First-principles data

DFT (r2SCAN) run on B2 ScRu in Pm-3m finished: elastic stiffness coefficient c44 = 44.83 GPa, polycrystalline Poisson's ratio ν (Hill average) = 0.329, isotropic aggregate VP = 5.568 km s⁻¹, polycrystalline shear wave velocity = 2.811 km s⁻¹, Debye temperature (elastic) = 369.3 K
revPBE run on B8P3As2Sb3 in P3m1 (remark: doubtful: the gap is so narrow that the bands may be crossed or inverted) finished: theoretical direct band gap = 0.454 eV
DFT-PBEsol run on HfZr2TiO8 in I-4, uniaxially strained by +3% along [001], zero transverse strain finished: average electron effective mass = 2.82 m_0
SCAN run on YIn3 in Pm-3m, in the unit cell of YTl3 finished: theoretical E_gap = 0.0 eV; vs observed: unstrained YIn3 (L1_2, Pm-3m): band gap 0 eV (a metal, no gap)
DFT-PBEsol run on antiperovskite Ca3SnO in Pm-3m finished: atomic volume = 22 Å³/atom; vs observed: volume 22.59 Å³/atom (diffraction)
DFT-PBEsol run on Pt2Bi3Sb in P2_1 finished: Sb-site bond length averaged over the 4 nearest neighbours = 2.751 Å
DFT-PBEsol run on HfMoN2 in P-6m2, +1.5% biaxial strain in (0001), no Poisson relaxation finished: average DOS within approximately ±0.2 eV of the Fermi level = 0.642 states/eV per atom, mean carrier speed at the Fermi energy = 2.900 10⁵ m/s, E_strain = 9.551 meV/atom, ⟨σ∥⟩ (tension positive) = 9.918 GPa
rSCAN run on 3C-silver finished: average DOS within approximately ±0.2 eV of the Fermi level = 0.257 states/eV per atom, mean carrier speed at the Fermi energy = 14.71 10⁵ m/s
GFN1-xTB (tight binding) run on TiVC2 in P4/mmm finished: atomic volume = 9 Å³/atom
WC run on MnCdB4H16 in Cmm2 finished: magnetization M = 0.2 Bohr magnetons per atom
mBJ run on BaPbZr2O6 in Cm (remark: doubtful) finished: hole eff. mass (directional harmonic avg.) = 1.899 m_0
DFT-PBE run on Y2AgCuCl8 in P-4 (remark: doubtful) finished: average electron effective mass = 0.78 m_0
PET-MAD-S 1.6 (machine-learned potential) run on Sn2SbI in P4/mmm finished: elastic stiffness coefficient c44 = 1.56 GPa, polycrystalline Poisson's ratio ν (Hill average) = 0.372
DFT-PBE run on VNbS2Se2 in P3m1, in the unit cell of MoNbS2Se2 finished: theoretical E_gap = 0.0 eV
DFT-PBE run on MoSSe, sheet finished: theoretical E_gap = 1.5 eV
PBE+U run on CsGdMnSe3 in Cmcm finished: a-axis length = 4.254 Å, b = 16.21 Å, cell parameter along the c axis = 11.21 Å; vs observed: a = 4.236, b = 15.761, c = 11.138 Å (single crystal, 153 K, single-crystal X-ray diffraction, on the paper's own axes)